Computed values

MoS$_2$ (molybdenum disulphide), 2D slab by DFT-HSE06 → calculated largest eigenvalue gap in the neighborhood of the Fermi level 2.379 eV, calculated energy gap between occupied and unoccupied states 2.379 eV
double perovskite CaO$_6$Sr$_2$Te by DFT-PBEsol → calculated largest eigenvalue gap in the neighborhood of the Fermi level 3.437 eV, calculated energy gap between occupied and unoccupied states 3.437 eV [measured: band gap 3.75 eV (monoclinic double perovskite, ceramic, UV-vis diffuse reflectance)]